DFT results

Formula, Symmetry, lab value, Method, Remark, E_form [eV per atom]
CsPdC2N2Br, "I4/mmm, no. 139", -, DFT (LDA), doubtful: it includes the strain energy of another functional's geometry, -0.29
Mg4Co3RhSi2, "Amm2, no. 38", -, hybrid DFT (HSE06), doubtful: it includes the strain energy of another functional's geometry, -0.18
Pt10NiPd, "Cm, no. 8", -, MACE-MPA-0 (machine-learned potential), -, 0.03
Zr3Mn3Ge2Si, "P-62m, no. 189", -, MACE-MPA-0 (machine-learned potential), -, -0.64
Mn4CoNi15, P4/mmm, -, r²SCAN+rVV10, doubtful: it includes the strain energy of another functional's geometry, -0.18
Y2HfP3, I4/mmm, -, rMS-RPBEl, doubtful: it includes the strain energy of another functional's geometry, -1.50
MgTaIr2, "P4/mmm, no. 123", -, DFT (LDA), doubtful: it includes the strain energy of another functional's geometry, -0.55
Ti2In2N, R-3m, -, hybrid DFT (HSE06), doubtful: it includes the strain energy of another functional's geometry, -0.88
HfTa2Si2, P4/mbm, -, mBEEF, -, -0.58
Cu2Co2Al7, C2/m, -, DFT-PBEsol, -, -0.30
Rb2PdH2, "I4/mmm, no. 139", -, hybrid DFT (HSE06), doubtful: it includes the strain energy of another functional's geometry, -0.31
Cd3ZnSTe2Se, Pm, -, PET-OMat-S+D3(BJ) (machine-learned potential), -, -0.43
Pd2Si, "Fm-3m, no. 225", Pd2Si (P-62m): formation enthalpy -240 kJ/mol (298 K), DFT (r2SCAN), -, -0.62
Ti2WNi, "P4/mmm, no. 123", -, hybrid DFT (HSE06), doubtful: it includes the strain energy of another functional's geometry, -0.15
Ba2SnGe, "Amm2, no. 38", -, hybrid DFT (HSE06), doubtful: it includes the strain energy of another functional's geometry, -0.71
stibnite Sb2S3, Pnma, "formation enthalpy -151.7 kJ/mol (298 K, EMF of concentration cells)", PBEsol+D3(BJ), doubtful: it includes the strain energy of another functional's geometry, -0.44
Sc3GeTe2, Fddd, -, DFT (LDA), doubtful: it includes the strain energy of another functional's geometry, -1.19
Ti4SiC2As, "P-6m2, no. 187", -, DFT (r2SCAN), -, -0.96
TaSiTe, P4/nmm, -, optB88-vdW, doubtful: it includes the strain energy of another functional's geometry, -0.28
In3GaSb3As, "Pm, no. 6", -, DFT (r2SCAN), doubtful: this method may have relaxed the cell to another structure than the given one, -0.19
Ag7Al3, Pmm2, -, hybrid DFT (HSE06), doubtful: it includes the strain energy of another functional's geometry, -0.02
In3Se4, P-43m, -, DFT (LDA), -, -0.43
BeCd4Se2S3, "C2, no. 5", -, DFT (r2SCAN), -, -0.82
Ba3CaSe4, "Cmmm, no. 65", -, PET-MAD-S 1.6 (machine-learned potential), -, -2.35